Simulation summary

According to SevenNet-l3i5 (machine-learned potential), hexagonal La1 Re3 Si2 (P6/mmm, #191) (remark: doubtful: it relaxed to a cell whose proportions differ from the given one's by over 8%) has a formation energy of -0.20 eV/atom.
According to PBE, rhombohedral H2 Mo1 O6 Zr1 (R-3, #148) has a formation energy of -1.76 eV/atom.
At the PBEsol level, TiPt2NiSi4 (Pm) shows a formation energy of -0.61 eV/atom.
At the r2SCAN level, rhombohedral ordered PbZr0.5Ti0.5O3 (R3m, #160) (remark: doubtful: it includes the strain energy of another functional's geometry) shows a formation energy of -2.68 eV/atom.
According to PBE+D3, tetragonal Cd1 O4 Sn1 Zn2 (P4mm, #99) has a formation energy of -0.95 eV/atom.
At the PBE level, tetragonal Se4 Sn1 Ti1 (I-4, #82) shows a formation energy of -0.58 eV/atom.
At the LDA level, tetragonal TlInTe2 shows a formation energy of -0.30 eV/atom.
According to PBE+U, rhombohedral O11 Sr1 V4 (R-3m, #166) has a formation energy of -2.47 eV/atom.
Measurements on Y2 Zn17 (R-3m) find a formation enthalpy of -533 kJ/mol (298 K, Zn vapour pressure). According to PBE, rhombohedral Y2 Zn17 (R-3m, #166) has a formation energy of -0.24 eV/atom.
According to LDA, orthorhombic Re3 Te8 W1 (Imm2, #44) has a formation energy of 0.23 eV/atom.
At the PBEsol level, rhombohedral Ag6 O8 Si1 W1 (R3, #146) (remark: doubtful: it includes the strain energy of another functional's geometry) shows a formation energy of -1.00 eV/atom.
According to PBE, trigonal ordered Zr1.5Ti1.5C2 (P3m1, #156) (remark: doubtful: it includes the strain energy of another functional's geometry) has a formation energy of -0.71 eV/atom.
According to PBE, cubic As1 Co5 Sb1 (Fd-3m, #227) has a formation energy of 0.11 eV/atom.
According to PBE, trigonal ordered Hg0.5Zn0.5Se0.5Te0.5 (P3m1, #156) has a formation energy of -0.34 eV/atom.
At the optB86b-vdW level, Sn2CSi5 (Pm) (remark: doubtful: it includes the strain energy of another functional's geometry) shows a formation energy of 0.32 eV/atom.
According to vdW-DF-C09, monoclinic Ba2 Bi1 O6 Ta1 (P21/c, #14) has a formation energy of -2.72 eV/atom.